Calculated properties

KGaSe2 in C2/c, +2.4% biaxial strain in the (001) plane | r2SCAN | lattice parameter along the a axis: 8.642 Å | cell length b: 10.97 Å | cell length c: 6.289 Å | density ρ: 3.512 g/cm³ | average nearest-neighbor distance: 2.647 Å | shortest K–neighbor distance in the first coordination shell: 3.312 Å
ZnPd2Si2 in C2/m | r2SCAN | lattice parameter along the a axis: 5.507 Å | cell length b: 6.933 Å | cell length c: 4.382 Å | density ρ: 6.946 g/cm³ | average nearest-neighbor distance: 2.473 Å | avg. distance from Pd to its 9 NNs: 2.610 Å
Sc2BiS in C2/m | r2SCAN | lattice parameter along the a axis: 6.756 Å | cell length b: 3.901 Å | cell length c: 7.029 Å | density ρ: 6.263 g/cm³ | average nearest-neighbor distance: 2.731 Å | avg. distance from Bi to its 6 NNs: 2.964 Å
RhPdZnIn in Cmm2 | r2SCAN | lattice parameter along the a axis: 4.335 Å | cell length b: 4.344 Å | cell length c: 6.477 Å | density ρ: 10.61 g/cm³ | average nearest-neighbor distance: 2.657 Å | avg. distance from In to its 14 NNs: 2.929 Å
Al2CO in R-3m, +1.5% biaxial strain in the (10-10) plane | r2SCAN | lattice parameter along the a axis: 3.055 Å | cell length c: 29.65 Å | density ρ: 3.370 g/cm³ | average nearest-neighbor distance: 1.958 Å | shortest Al–neighbor distance in the first coordination shell: 1.915 Å | largest Al–ligand distance in the first coordination shell: 2.224 Å; vs measured: unstrained Al2CO (wurtzite, P63mc): density 3.09 g/cm³ (X-ray density)
CoPt2Ni in C2/m | r2SCAN | lattice parameter along the a axis: 4.664 Å | cell length b: 2.692 Å | cell length c: 8.678 Å | density ρ: 15.73 g/cm³ | average nearest-neighbor distance: 2.640 Å | avg. distance from Ni to its 12 NNs: 2.667 Å
ScAl3N4 in P3m1, -0.5% biaxial strain in the (0001) plane | r2SCAN | lattice parameter along the a axis: 3.179 Å | cell length c: 10.32 Å | density ρ: 3.344 g/cm³ | average nearest-neighbor distance: 1.911 Å | shortest N–neighbor distance in the first coordination shell: 1.882 Å | largest N–ligand distance in the first coordination shell: 2.162 Å
PtNi3O6 in R3 | r2SCAN | lattice parameter along the a axis: 4.992 Å | cell length c: 13.48 Å | density ρ: 7.998 g/cm³ | average nearest-neighbor distance: 1.929 Å | shortest O–neighbor distance in the first coordination shell: 1.909 Å | largest O–ligand distance in the first coordination shell: 2.150 Å
CdHfF6 in Fm-3m, at 16 GPa | r2SCAN | lattice parameter along the a axis: 8.042 Å | density ρ: 5.172 g/cm³ | average nearest-neighbor distance: 1.958 Å | mean distance between the hafnium site and the 6 closest atoms: 1.941 Å
ScGa2AlN4 in I-4 | r2SCAN | lattice parameter along the a axis: 4.558 Å | cell length c: 9.127 Å | density ρ: 4.684 g/cm³ | average nearest-neighbor distance: 1.940 Å
CdCo2P2 in I4/mmm | r2SCAN | lattice parameter along the a axis: 3.867 Å | cell length c: 8.829 Å | density ρ: 7.352 g/cm³ | average nearest-neighbor distance: 2.364 Å | shortest P–neighbor distance in the first coordination shell: 2.222 Å | largest P–ligand distance in the first coordination shell: 2.225 Å
K2Li4BiSb in Pmm2 | HSE06 | lattice parameter along the a axis: 4.803 Å | cell length b: 7.137 Å | cell length c: 6.600 Å | density ρ: 3.205 g/cm³ | average nearest-neighbor distance: 2.976 Å | shortest K–neighbor distance in the first coordination shell: 3.513 Å
Mg2HfIn in C2/m | r2SCAN | lattice parameter along the a axis: 6.116 Å | cell length b: 6.112 Å | cell length c: 4.497 Å | density ρ: 6.755 g/cm³ | average nearest-neighbor distance: 3.056 Å | avg. distance from Hf to its 12 NNs: 3.098 Å
delafossite AgGaO2 in R-3m | HSE06 | lattice parameter along the a axis: 2.997 Å | cell length c: 18.56 Å | density ρ: 7.230 g/cm³ | average nearest-neighbor distance: 2.022 Å | shortest Ag–neighbor distance in the first coordination shell: 2.096 Å | largest Ag–ligand distance in the first coordination shell: 2.096 Å; vs measured: a = 2.989, c = 18.523 Å (3-layer polytype, powder XRD)
GdOF in P4/nmm | PBEsol | lattice parameter along the a axis: 3.432 Å | cell length c: 6.116 Å | density ρ: 8.862 g/cm³ | average nearest-neighbor distance: 2.301 Å; vs measured: GdOF (phase not stated): density 7.67 g/cm³
Al5BN6 in P31m, +2% uniaxial strain along [0001] | r2SCAN | lattice parameter along the a axis: 5.218 Å | cell length c: 4.924 Å | density ρ: 3.286 g/cm³ | average nearest-neighbor distance: 1.771 Å | shortest B–neighbor distance in the first coordination shell: 1.632 Å | largest B–ligand distance in the first coordination shell: 1.646 Å
Ca2Ti2SnSiO10 in C2, +2.25% biaxial strain in the (010) plane | HSE06 | lattice parameter along the a axis: 6.939 Å | cell length b: 8.762 Å | cell length c: 7.407 Å | density ρ: 3.918 g/cm³ | average nearest-neighbor distance: 1.875 Å | shortest Sn–neighbor distance in the first coordination shell: 1.919 Å
Cr2MoRh9 in P-3m1 | r2SCAN | lattice parameter along the a axis: 5.376 Å | cell length c: 6.584 Å | density ρ: 11.35 g/cm³ | average nearest-neighbor distance: 2.674 Å
CuAu2AsSe4 in I-42m | r2SCAN | lattice parameter along the a axis: 5.659 Å | cell length c: 12.07 Å | density ρ: 7.289 g/cm³ | average nearest-neighbor distance: 2.455 Å
InGa3P2As2 in Amm2 | r2SCAN | lattice parameter along the a axis: 4.011 Å | cell length b: 8.010 Å | cell length c: 11.38 Å | density ρ: 4.869 g/cm³ | average nearest-neighbor distance: 2.420 Å
B3PAsSb in Imm2, at 6 GPa | r2SCAN | lattice parameter along the a axis: 3.379 Å | cell length b: 3.383 Å | cell length c: 14.46 Å | density ρ: 5.223 g/cm³ | average nearest-neighbor distance: 2.041 Å | shortest P–neighbor distance in the first coordination shell: 1.988 Å
Cu2HgSiSe4 in I-42m, -1.5% biaxial strain in the (001) plane | HSE06 | lattice parameter along the a axis: 5.665 Å | cell length c: 11.24 Å | density ρ: 6.186 g/cm³ | average nearest-neighbor distance: 2.373 Å | shortest Se–neighbor distance in the first coordination shell: 2.293 Å | largest Se–ligand distance in the first coordination shell: 2.660 Å; vs measured: unstrained Cu2HgSiSe4 (wurtz-stannite, Pmn21): density 6.248 g/cm³ (300 K, X-ray)
MoMn2Al in Fm-3m | r2SCAN (remark: doubtful) | lattice parameter along the a axis: 6.141 Å | density ρ: 6.678 g/cm³ | average nearest-neighbor distance: 2.659 Å | shortest Mn–neighbor distance in the first coordination shell: 2.659 Å | largest Mn–ligand distance in the first coordination shell: 2.659 Å
KB3S5 in P1, +1.2% uniaxial strain along [010] | HSE06 | lattice parameter along the a axis: 5.478 Å | cell length b: 6.132 Å | density ρ: 1.984 g/cm³ | average nearest-neighbor distance: 1.981 Å | shortest B–neighbor distance in the first coordination shell: 1.765 Å | largest B–ligand distance in the first coordination shell: 1.956 Å
InAl3N2As2 in P3m1, -0.5% biaxial strain in the (11-20) plane | PBEsol | lattice parameter along the a axis: 3.635 Å | cell length c: 12.07 Å | density ρ: 4.469 g/cm³ | average nearest-neighbor distance: 2.154 Å | shortest N–neighbor distance in the first coordination shell: 1.877 Å | largest N–ligand distance in the first coordination shell: 2.173 Å
Bi2Se2Te in Cm | r2SCAN+D3(BJ) | lattice parameter along the a axis: 7.314 Å | cell length b: 4.222 Å | cell length c: 10.29 Å | density ρ: 7.569 g/cm³ | average nearest-neighbor distance: 2.970 Å | avg. distance from Bi to its 6 NNs: 3.016 Å; vs measured: Bi2Se2Te (skippenite, R-3m): density 7.94 g/cm³ (calculated from X-ray cell)
Al5P4As in Imm2, at 4 GPa | r2SCAN | lattice parameter along the a axis: 3.844 Å | cell length b: 19.22 Å | cell length c: 5.434 Å | density ρ: 2.760 g/cm³ | average nearest-neighbor distance: 2.344 Å | shortest Al–neighbor distance in the first coordination shell: 2.336 Å
CsCl-type MnPd | r2SCAN (remark: not the ground state) | lattice parameter along the a axis: 3.111 Å | density ρ: 8.902 g/cm³ | average nearest-neighbor distance: 2.694 Å | shortest Pd–neighbor distance in the first coordination shell: 2.694 Å | largest Pd–ligand distance in the first coordination shell: 2.694 Å; vs measured: a = 3.15 Å (diffraction)
Ga5Al2As4Sb3 in R3m | r2SCAN | lattice parameter along the a axis: 4.158 Å | cell length c: 71.37 Å | density ρ: 4.977 g/cm³ | average nearest-neighbor distance: 2.507 Å
BaAl2O4 in P6322 | HSE06 | lattice parameter along the a axis: 5.208 Å | cell length c: 8.885 Å | density ρ: 4.062 g/cm³ | average nearest-neighbor distance: 1.909 Å; vs measured: a = 5.227, c = 8.802 Å (diffraction); BaAl2O4 (P63): density 3.99 g/cm³
Sc2InN3 in Immm, at 15 GPa | r2SCAN | lattice parameter along the a axis: 3.171 Å | cell length b: 4.469 Å | cell length c: 9.434 Å | density ρ: 6.130 g/cm³ | average nearest-neighbor distance: 2.198 Å | shortest Sc–neighbor distance in the first coordination shell: 2.179 Å
MgCd2S2Se in Imm2, at 3 GPa | HSE06 | lattice parameter along the a axis: 4.111 Å | cell length b: 4.121 Å | cell length c: 17.33 Å | density ρ: 4.437 g/cm³ | average nearest-neighbor distance: 2.485 Å | shortest Cd–neighbor distance in the first coordination shell: 2.511 Å